Calculated properties

Calculations on K7Na3Cl10 (R-3m) with r²SCAN yield a ΔHf of -2.18 eV/atom.
Calculations on LuZnGe (P63/mmc) with r²SCAN, from the Fermi surface yield a direction-averaged plasma frequency of 2.76 eV.
Calculations on LaYIr2H4 (Amm2) with r²SCAN yield a minimum optical vibrational frequency of 92 cm⁻¹, a highest Γ-point phonon frequency without LO–TO splitting of 1815 cm⁻¹ and a vibrational frequency of hydrogen moving in phase with its own copies of 1238 cm⁻¹.
Calculations on LaMgRhIn4 (P4/mmm) with PBE yield a ΔHf of -0.43 eV/atom.
Calculations on LiRaF3 (P4/nmm) with HSE06 yield a ΔHf of -3.48 eV/atom.
Calculations on UO3 (P-3m1) (temperature: 300) with r²SCAN+rVV10 yield a highest directional κL at room temperature (r2SCAN+vdW) of 7.5 W/mK, a smallest eigenvalue of the κL tensor at room temperature (r2SCAN-BTE) of 1.06 W/mK, a κL,max/κL,min (r2SCAN+vdW, 300 K) of 7.0, an isotope-pure κph at room temperature, averaged over directions (BTE, r2SCAN) of 5.33 W/mK, a r2SCAN+vdW average phonon linewidth-to-frequency ratio at room temperature of 2.5 % and a r2SCAN BTE coherent share of κ_lat at room temperature of 6 %.
With r²SCAN+rVV10, we obtain for CuHf2Te6 (Pm) a crystallographic density Dx of 8.17 g cm⁻³, an energy relative to competing phases of 56 meV per atom, an E_coh of 4.24 eV/atom and a density of states at the Fermi level of 0.14 per eV per atom.
With HSE06, we obtain for HfO2 (P42/nmc) a computed smallest direct gap of 6.45 eV. In the lab, HfO2 (monoclinic, P21/c) shows a smallest direct gap of 5.61 eV (powder, 300 K, diffuse reflectance).
With G₀W₀@r²SCAN, before the exciton, we obtain for Ba2TiSnO6 (Fm-3m) a computed G₀W₀ quasiparticle gap (excitonic effects neglected) of 4.90 eV.
Calculations on ZnBeTe2 (Pmc21) with r²SCAN+rVV10 yield a ΔHf of -0.48 eV/atom.
With r²SCAN+rVV10, we obtain for LaAu2 (Imma) a crystallographic density Dx of 12.53 g cm⁻³, an energy relative to competing phases of -46 meV per atom, an E_coh of 4.81 eV/atom and a density of states at the Fermi level of 0.77 per eV per atom.
Calculations on RbZnSb2 (P21/c) with HSE06 yield a computed VBM–CBM gap of 0.82 eV.
Calculations on CsCl-type ThSb with r²SCAN+rVV10 yield a highest magnetic moment on any atom of 0.34 Bohr magnetons, a saturation magnetisation μ_0M_s of 0.14 T, a Fermi-level spin polarization magnitude of 3 % and an E(lowest non-FM order) − E(FM) of 22 meV per magnetic atom.
With r²SCAN, we obtain for Tc3Sb7 (Im-3m) a V/N of 21.4 Å3/atom.
With r²SCAN+rVV10, we obtain for BiBr2F (Cmcm) a lowest Γ-point optical vibrational wavenumber of -32 cm⁻¹ and a maximum phonon frequency ω_max at Γ (with NAC) of 382 cm⁻¹.
Calculations on CsAu2F7 (Cc) with r²SCAN yield a magnetization M of 0.00 μB/atom.
With r²SCAN, we obtain for Tl2Ag2ThTe4 (C2/m) an optical permittivity ε_opt of 10.27.
With r²SCAN, we obtain for Y2GeSi2 (Immm) a crystallographic density Dx of 4.91 g cm⁻³, an energy relative to competing phases of 49 meV per atom, an E_coh of 5.03 eV/atom and a density of states at the Fermi level of 0.25 per eV per atom.
With r²SCAN+rVV10, we obtain for Rb2Tl2GeO4 (P21/c) a mean refractive index change per unit pressure of 42.25 10⁻³ per GPa and a maximum Brillouin figure of merit n⁷p²/(ρv) of 611.7 10⁻⁹ m² s/kg.
With HSE06 with spin-orbit coupling, we obtain for NbO2I (Ama2) a ΔEg (smallest vertical gap minus band gap, HSE06 with SOC) of 0.18 eV and a spin–orbit lowering of the HSE06 gap Eg of 0.01 eV.
Calculations on LiTaMoO6 (P-421m) with r²SCAN yield a ΔHf of -2.57 eV/atom.
With r²SCAN+rVV10, from the optical spectrum, we obtain for CsCdIn2 (Cmcm) a plasma frequency ωp of the free electrons of 4.31 eV.
With DD-RSH-CAM with spin-orbit coupling, we obtain for chalcopyrite BeSiAs2 a computed lowest direct band-to-band transition energy minus band gap in DD-RSH-CAM of 0.02 eV.
Calculations on Sc2PS (R-3m) with r²SCAN+rVV10 yield a V/N of 18.1 Å3/atom.